When Pt (platinum) is calculated with LAK, the compression modulus is 210 GPa. Measurements on Pt (Fm-3m) find a bulk modulus of 273 GPa (300 K, Vinet fit, IXS).

We ran r²SCAN on ZrGeSi2O8 [P3] (at 2 GPa) (remark: doubtful) and found that its hole effective mass (harmonic mean over directions) is 2.728 m_0.

We ran PET-OMat-S (machine-learned potential) on C3Nb2Ta [Amm2, no. 38] and found that its volume is 11.7 A^3/atom.

We ran GLLB-SC on Ca2N2Zn [I4/mmm, no. 139] (remark: doubtful) and found that its CBM effective mass is 1.31 m_0.

When CdSiTi2 [P4/mmm, no. 123] is calculated with PBEsol, the calculated band gap is 0.00 eV.

When a 2D sheet of SeTeZr is calculated with MS2, the vacuum work function is 4.93 eV.

We ran LDA on Mg4SSe2Te [Cm, no. 8] and found that its formation energy is -1.20 eV per atom.

When zinc-blende silicon carbide (biaxially strained by +2% in the (111) plane) is calculated with PBE, the lowest zone-centre optic mode frequency (negative when imaginary) is 735.2 1/cm, the mean electronic dielectric constant ε_∞ is 7.099, the n_∞ (orientational average) is 2.664 and the birefringence n_∥ − n_⊥ relative to the optic axis is -0.040. Experimentally, unstrained SiC (3C, F-43m) has an electronic permittivity of 6.52. Experimentally, unstrained SiC (cubic, F-43m) has a refractive index of 2.65 (at 589 nm). Experimentally, unstrained SiC (moissanite, P63mc) has a size of the birefringence of 0.043 (synthetic).

When F4FeMg [Cmmm, no. 65] is calculated with PET-OMat-S (machine-learned potential), the VRH shear modulus G is 38.52 GPa and the Young's modulus (Voigt–Reuss–Hill average) is 101.4 GPa.

We ran PBE on AgCl2Cu [R3m, no. 160] and found that its compression modulus is 37 GPa.

When Co9Ni3P7Zn2 [P-6, no. 174] is calculated with PBE, the maximum site-projected spin moment is 0.000 μB.

When SnP [I4mm] is calculated with r²SCAN, the DOS near E_F (about ±0.2 eV) is 0.243 states/eV per atom and the mean Fermi velocity ⟨v_F⟩ is 13.87 10⁵ m/s.

We ran HSE06@PBE on a sheet of WSSe (+1% biaxial strain in its plane) and found that its E_vac − E_VBM is 5.56 eV.

When Mg3MnO4 [C2/m, no. 12] (ε_[001] = +1.5%, uniaxial) is calculated with rigid-ion Morse (force field), the volume is 9.9 A^3/atom.

We ran PET-OMat-S (machine-learned potential) on CdFeO2 [P4/mmm, no. 123] and found that its VRH shear modulus G is 33.91 GPa, its Young's modulus (Voigt–Reuss–Hill average) is 93.79 GPa, its C11 is 182.1 GPa, its C12 is 90.81 GPa, its C13 is 122.6 GPa and its C33 is 167.5 GPa.

We ran r²SCAN on CdS3Se2Zn4 [R3m, no. 160] and found that its unit-cell edge length a is 3.948 Å, its lattice constant c is 48.80 Å, its ρ_calc is 4.750 g/cm^3 and its mean distance to the closest neighbouring atom is 2.383 Å.

We ran PBE on wurtzite AlN [P63mc] and found that its VRH shear modulus G is 120.5 GPa, its Young's modulus (Voigt–Reuss–Hill average) is 299.3 GPa, its C11 is 372.9 GPa, its C12 is 127.3 GPa and its C13 is 97.30 GPa. Measurements on AlN (P63mc) find a shear modulus of 137 GPa (ceramic, 298 K, hot-pressed), a Young's modulus of 310 GPa (ceramic, 99.8% purity), a C11 of 410 GPa, a C12 of 140 GPa and a C13 of 99 GPa (wurtzite, 298 K).

When AlGaO3 [R-3, no. 148] (biaxially strained by -0.8% in the (0001) plane) is calculated with PET-MAD-S 1.6+D3(BJ) (machine-learned potential), the E_strained − E_unstrained is 1.947 meV per atom and the direction-averaged in-plane stress σ_ip (positive for tension) is -4.374 GPa.

We ran PET-OMat-S (machine-learned potential) on GaInLa [P-6m2, no. 187] (biaxially strained by -0.75% in the (10-10) plane) and found that its E_strained − E_unstrained is 0.968 meV per atom and its direction-averaged in-plane stress σ_ip (positive for tension) is -0.769 GPa.

We ran PBE+U+D3(BJ)-ATM on O4Sn3Zn [I4mm, no. 107] (ε_[001] = -1%, uniaxial) and found that its calculated direct band gap is 1.899 eV.

We ran MACE-MPA-0 (machine-learned potential) on LaRu4Sb4Y [C2/m, no. 12] (ε_[001] = -0.75%, uniaxial) and found that its volume is 21.3 A^3/atom.

When GaSeTeTl [Fmmm, no. 69] is calculated with MACE-MPA-0 (machine-learned potential), the volume is 30.7 A^3/atom.

We ran PET-OMAD-S (machine-learned potential) on Al2GaIn3Sb6 [P3m1, no. 156] and found that its C44 is 20.44 GPa, its Voigt-Reuss-Hill Poisson ratio ν_VRH is 0.286, its empirically estimated Vickers hardness is 3.424 GPa, its longitudinal sound velocity v_l (polycrystalline) is 3.801 km/s, its v_t (polycrystal) is 2.082 km/s and its θ_D^el is 218.3 K.

We ran r2SCAN+D3(BJ) on Cd5ZnO6 [P-3m1] and found that its calculated direct band gap is 0.221 eV.

When Pb2FeAsO6 [Fm-3m] (at 5 GPa) is calculated with r²SCAN, the maximum site-projected spin moment is 4.076 μB.

We ran LDA on GaAl3N4 [P-4m2] (-3.6% biaxial strain in the (110) plane) and found that its calculated band gap is 2.95 eV. In experiments on Al0.75Ga0.25N (alloy, wurtzite, P63mc), the band gap is 5.25 eV (film, 300 K, deep-UV photoluminescence).

We ran MACE-MPA-0+D3(BJ) (machine-learned potential) on ZrGeO4 [P-421m] and found that its lowest zone-centre optic mode frequency (negative when imaginary) is 94.29 1/cm.

When Ni5Pt [Pmmm, no. 47] is calculated with LDA, the net magnetic moment μ is 0.58 μB/atom.

We ran PBEsol on HfO8Ta3 [Pmmm, no. 47] (ε_[010] = -1.5%, uniaxial) and found that its unit-cell edge length a is 3.007 Å, its unit-cell parameter b is 6.792 Å, its lattice constant c is 6.941 Å, its ρ_calc is 9.948 g/cm^3, its mean distance to the closest neighbouring atom is 2.014 Å and its minimum distance from O to its nearest neighbors is 1.986 Å.

When GaAl3P3As [Cm] (-1% biaxial strain in the (001) plane) is calculated with HSE06@PBE, the calculated direct band gap is 2.432 eV.

When FeNiO2 [P4/mmm, no. 123] (biaxially strained by -0.75% in the (001) plane) is calculated with r2SCAN+rVV10, the DOS near E_F (about ±0.2 eV) is 0.632 states/eV per atom, the mean Fermi velocity ⟨v_F⟩ is 1.470 10⁵ m/s, the spin polarisation in the vicinity of the Fermi level is -99.98 % and the maximum site-projected spin moment is 3.785 μB.

When cubic antiperovskite BiCa3N is calculated with LDA, the lowest zone-centre optic mode frequency (negative when imaginary) is 95.82 1/cm.